Computed values

DFT (r2SCAN) gives cubic TiC an average volume per atom of 10.2 Å^3/atom. Measurements on it find a volume of 10.13 Å³/atom (diffraction).
DFT (r2SCAN) gives Co3Fe2TiO8 (space group R-3m, rhombohedral) an average volume per atom of 10.4 Å^3/atom.
DFT (r2SCAN) gives Zr2BeB3 (space group P6/mmm, hexagonal) an average volume per atom of 11.0 Å^3/atom.
DFT (r2SCAN) predicts that AgTeAt (space group P4_1, tetragonal) has an average volume per atom of 36.4 Å^3/atom.
DFT (PBE) predicts that MgGeTeO6 (space group P312, trigonal) has an average volume per atom of 11.3 Å^3/atom.
r2SCAN+rVV10 gives UMn4P2 (space group P4_2/mnm, tetragonal) an average volume per atom of 14.8 Å^3/atom.
DFT (r2SCAN) predicts that BaCu2S2 (space group P-3m1, trigonal) has an average volume per atom of 20.1 Å^3/atom. In the lab, BaCu2S2 (Pnma) shows a volume of 19.67 Å³/atom (diffraction).
HSEsol gives Rb2PtTe2 (space group Immm, orthorhombic) an average volume per atom of 34.1 Å^3/atom.
DFT (r2SCAN) gives YNi3Sn2 (space group P-62m) an average volume per atom of 17.3 Å^3/atom.
DFT (r2SCAN) gives Pd6GeSiP (space group P-6, hexagonal) an average volume per atom of 14.5 Å^3/atom.
DFT (r2SCAN) gives SrMg2 (space group Fd-3m, cubic) an average volume per atom of 31.5 Å^3/atom. Experimentally, SrMg2 (P63/mmc) has a volume of 31.40 Å³/atom (diffraction).
r2SCAN+rVV10 gives InI (space group Cmcm, orthorhombic) an average volume per atom of 36.0 Å^3/atom. Experimentally, InI (Cmcm) has a volume of 37.20 Å³/atom (diffraction).